Simulation summary

Compound & Space group & System & Functional & Remark & Result & measured \\
\hline
nitratine (NaNO$_{3}$) & - & - & PBEsol & - & effective mass of electrons 2.47 m_0 & - \\
CaZn2Sb2 & P-3m1 & - & PBEsol & - & lattice constant a 4.418 angstrom; cell parameter along the c axis 7.342 angstrom; mass density 5.545 g/cm3; average nearest-neighbor distance 2.775 angstrom & a = 4.434, c = 7.449 Å (trigonal CaAl2Si2 type, 173 K, single crystal x-ray diffraction) \\
ordered Ta$_{0.5}$Nb$_{0.5}$P & P4/mmm & - & TPSS & - & atomic volume 16 Å³/atom & - \\
Ag & - & - & GFN1-xTB (tight binding) & - & atomic volume 19 Å³/atom & volume = 17.05 Å³/atom (293 K, diffraction) \\
kotulskite (PdTe) & P63/mmc & +0.75% biaxial strain in the (0001) plane & WC & - & electronic DOS in a window of about ±0.2 eV centered on the Fermi energy 0.508 states/eV per atom; average Fermi velocity 5.870 10⁵ m/s & - \\
CaMg$_{2}$N$_{2}$ & P$\bar{3}$m1 & ε$_{biax}$ = -1.6% in the (0001) plane & LDA & - & calculated E$_{g}$^dir 2.538 eV & unstrained CaMg2N2 (P-3m1): band gap = 3.25 eV (powder, optical reflectance) \\
ScInAlN$_{3}$ & P3m1 & +1% axial strain in the [0001] direction & LDA & - & E(ε) − E(0) 1.249 meV atom⁻¹; σ (uniaxial, tension positive) 4.176 GPa & - \\
Al$_{4}$AsBi$_{3}$ & P$\bar{4}$m2 & at the lattice parameters of Al$_{4}$AsSb$_{3}$ & LDA & - & calculated E$_{g}$^dir 0.368 eV & - \\
SrGaGeH & P3m1 & +1.5% biaxial strain in the (0001) plane & PBEsol & - & out-of-plane strain ε$_{⊥}$ for the (0001) orientation -0.947 % & - \\
CaNi$_{2}$Si$_{2}$ & I4/mmm & at the lattice parameters of LaNi$_{2}$Si$_{2}$ & PBEsol & - & ab-plane electron-phonon resistivity at 300 K 17.53 μΩ cm; c-axis resistivity due to electron-phonon scattering at 300 K 14.55 μΩ cm; λ 0.403; electron mean free path at 300 K 6.477 nm & - \\
HfNiSi & F$\bar{4}$3m & - & PBE & - & lowest ω$_{opt}$(Γ) (< 0 if imaginary) 235.3 cm-1 & - \\
B2 PdCu & Pm-3m & - & SevenNet-0 (machine-learned potential) & without LO-TO splitting & ω$_{max}$(Γ) 195 cm-1 & - \\